When a (31-1)-oriented monoclinic Mn5O8 surface in C2/m, no. 12 is calculated with r2SCAN, the ΔE_ads(H2O) at the r²SCAN level is -0.78 eV.
When the (311) surface of FeSi2 in Fm-3m is calculated with r2SCAN (remark: perhaps lowered by a distortion), the surface energy per unit area is 1.60 J/m².
We ran r2SCAN on tetragonal Zn3Mg2SeS4 in I-4m2, no. 119 and found that its density is 3.51 g/cm³, its formation energy ΔE_cp relative to the most competing phases is 41 meV per atom and its cohesive energy is 3.41 eV atom⁻¹.
When cubic TiLa31 in Pm-3m, no. 221 (spin-paired calculation) is calculated with r2SCAN, the cell volume per atom is 36.0 Å3/atom.
We ran r2SCAN on triclinic Ta4TiS10 in P-1, no. 2 and found that its density is 5.90 g/cm³, its formation energy ΔE_cp relative to the most competing phases is 12 meV per atom, its cohesive energy is 5.65 eV atom⁻¹ and its density of states at the Fermi level is 0.45 per eV per atom.
When triclinic Zn8Cd7HgSe8S8 in P1, no. 1 is calculated with r2SCAN, the density is 5.19 g/cm³, the formation energy ΔE_cp relative to the most competing phases is 88 meV per atom and the cohesive energy is 2.73 eV atom⁻¹.
When a neutral oxygen vacancy defect in monoclinic Ga2Si2O7 in C2/m, no. 12 (O-rich growth conditions) is calculated with r2SCAN, the formation energy E_f is 4.50 eV.
We ran r2SCAN on a neutral O vacancy in Nb9VO25 in I-4 and found that its change in net magnetic moment per vacancy is 0.41 μ_B.
We ran r2SCAN on a (311)-oriented tetragonal Pd4CaGe2 surface in P4_2/mnm, no. 136 and found that its surface energy per unit area is 1.26 J/m².
We ran r2SCAN on La2Rh3Ga9 in C2/c and found that its magnetic moment per atom is 0.00 μ_B/atom.
When trigonal Ir2AlO6 in P321, no. 150 is calculated with r2SCAN, the incompressibility is 263 GPa.
When a (110)-oriented cubic PbRh2Pr surface in Fm-3m, no. 225 is calculated with learned potential, on a structure that it relaxed and DFT didn't, the E_ads of CO (MLIP energy and geometry, no DFT relaxation) is -1.45 eV.
We ran r2SCAN+rVV10 on a (10-11)-oriented rhombohedral Pd3Se8 surface in R-3, no. 148 and found that its surface energy per unit area is 0.44 J/m².
When tetragonal Ba2OTe in P4/nmm, no. 129 is calculated with r2SCAN+rVV10, the E_form is -2.52 eV atom⁻¹.
We ran r2SCAN+rVV10 on a (01-12)-oriented trigonal Bi3AgTe5 surface in P3m1, no. 156 (remark: may be polar) and found that its surface energy per unit area is 0.47 J/m².
When monoclinic KS2O3 in Cc, no. 9 is calculated with r2SCAN+rVV10, the density is 2.39 g/cm³, the formation energy ΔE_cp relative to the most competing phases is 44 meV per atom and the cohesive energy is 4.10 eV atom⁻¹. In the lab, KS2O3 (Cc) shows a density of 2.29 g/cm³.
When monoclinic Zr2LuN3 in C2/m, no. 12 is calculated with r2SCAN, the cell volume per atom is 12.4 Å3/atom.
We ran r2SCAN (on a learned potential's structures, which DFT didn't relax again where its forces were small, with any size correction from that potential's own relaxations) on Sr4FeO6 in C2/c (remark: here with no correction for the supercell's size) and found that its E_m (Cu_i, lowest-barrier path) is 0.728 eV.
When orthorhombic PtY2S in Cmcm, no. 63 is calculated with r2SCAN, the incompressibility is 99 GPa.
We ran r2SCAN+rVV10 on orthorhombic SrPbO3 in Pnma and found that its cell volume per atom is 14.6 Å3/atom. Experiment gives SrPbO3 (Pnma) a volume of 14.54 Å³/atom (diffraction).
We ran r2SCAN+rVV10 on monoclinic Bi8Al15MoAs8 in C2, no. 5 and found that its cell volume per atom is 26.9 Å3/atom.
When a (20-21)-oriented hcp Al surface in P6_3/mmc, no. 194 is calculated with r2SCAN, the work function Φ is 4.18 eV. Experimentally, Al (phase not stated) has a work function of 4.28 eV (electrode, literature value used for barrier calculation).
When tetragonal W7Ta in P4/mmm, no. 123 is calculated with r2SCAN, the calculated band gap is 0.00 eV.
We ran PBEsol on a (114)-oriented tetragonal V5GeSi2 surface in I4/mcm, no. 140 and found that its surface energy per unit area is 2.62 J/m².